Simulation summary

| Formula | Space group | System | Method | Remark | Result | experiment |
|---|---|---|---|---|---|---|
| cubic perovskite BaMoO$_3$ | Pm$\bar{3}$m | Cs$_\text{Ba}$, 1 of 8 replaced | r2SCAN-L | doubtful: it includes the strain energy of another functional's geometry | ΔE$_{sub}$ 2.81 eV | - |
| Mg$_6$Zn$_2$S$_3$O$_2$SeTe$_2$ | Pmm2 | - | r²SCAN | - | calculated density 3.564 g/cm^3; average nearest-neighbor distance ⟨d$_{NN}$⟩ 2.250 Å; a-axis length 4.075 Å; unit-cell parameter b 8.222 Å; c 10.28 Å; mean shortest distance from Zn to any other atom 2.343 Å | - |
| beta-PbO | - | - | r2SCAN+D3(BJ) | - | volume per atom 19.4 Å^3/atom | volume 19.08 Å³/atom (diffraction) |
| Sr$_2$ZnNBi | P2$_1$/m | - | r2SCAN+rVV10 | - | calculated largest energy gap near the Fermi level 0.461 eV; calculated electronic gap between occupied and empty levels 0.461 eV | - |
| TaMn3 | P3m1 | Pb substituting for Ta (next to 13 Mn and 3 Ta), 1 in 9 | SevenNet-0 (machine-learned potential) | not the ground state | ΔE$_{sub}$ 3.17 eV | - |
| TiPtPd2 | P4/mmm | - | PET-OMAD-S (machine-learned potential) | - | volume per atom 14.6 Å^3/atom | - |
| TaVMo$_6$ | P4/mmm | - | r²SCAN | - | a-axis length 4.448 Å; c 6.295 Å | - |
| Ba$_2$TiNbO$_6$ | P4/mmm | neutral Ti$_\text{i}$, 30-atom supercell, referenced to the pure elements | SevenNet-0 (machine-learned potential) | - | defect formation enthalpy ΔH$_f$ 4.05 eV | - |
| Co$_2$PtPd | P4/mmm | - | PBEsol | - | softest optical mode frequency at q = 0 (negative if unstable) 65.57 cm-1 | - |
| Ti$_2$InN MAX phase | - | Ca$_\text{In}$, 1 of 8 replaced | PBEsol | - | electronic density of states near the Fermi level (within about 0.4 eV) 0.586 states/eV per atom | - |
| Zr2CrN3 | Immm | (010) surface, 4.5 Å film | HSE06 | - | electronic density of states near the Fermi level (within about 0.2 eV) 0.190 states/eV per atom; spin polarization near the Fermi level -31.83 %; max. atomic spin moment m$_s$ 2.996 μB | - |
| Sn$_2$SiGe | P6$_3$mc | - | r²SCAN | - | calculated density 5.036 g/cm^3; average nearest-neighbor distance ⟨d$_{NN}$⟩ 2.512 Å; a-axis length 4.284 Å; c 14.03 Å; avg. distance from Ge to its 4 NNs 2.577 Å; avg. distance from Si to its 4 NNs 2.562 Å | - |